PET-OMat-S (machine-learned potential) gives PbHgS2 in R3m a volume of 31 Å³/atom.
In the lab, unstrained Fe3O4 (inverse spinel, Fd-3m) shows a density of 5.2 g/cm³. PBEsol predicts that cubic Fe3O4 (uniaxial [001] strain of -2%) has a density of 5.471 g/cm³, a mean distance to the nearest neighbour of 1.897 Å, a shortest distance from O to its first shell of neighbours of 1.853 Å, a longest distance from O to its first shell of neighbours of 2.036 Å and a mean transverse strain of 0.774 %.
optB88-vdW predicts that Zr4SSeTe6 in P3m1 (in the unit cell of Mo4SSeTe6) has a calculated band gap of 0.0 eV.
PBE predicts that L11 CoPt in R-3m (remark: doubtful: it includes the strain energy of another functional's geometry) has an energy relative to the CsCl type structure of -123.5 meV/atom.
In experiments on SnSb (rhombohedral, incommensurately modulated superlattice, R-3m), the Debye temperature is 208 K (calorimetric, specific heat). optB86b-vdW predicts that rock-salt SnSb in Fm-3m has an elastic constant C44 of 15.34 GPa, a Poisson's ratio (Hill average) of 0.292, a longitudinal speed of sound in a polycrystal of 3.620 km/s, a transverse speed of sound in a polycrystal of 1.960 km/s and an elastic Debye temperature of 211.7 K.
r2SCAN gives Sc3GaAlN5 in I4mm an energy of formation of -1.6 eV/atom.
r2SCAN predicts that Si7C9 in Pmm2 (at a pressure of 1.5 GPa) has a density of states within about 0.4 eV of the Fermi level of 0.049 states/eV per atom.
PET-OMat-S (machine-learned potential) predicts that ZrTiGe2 in Amm2 (uniaxial [100] strain of -1.5%) has an energy relative to the unstrained cell of 1.475 meV/atom and a uniaxial stress, positive in tension of -1.708 GPa.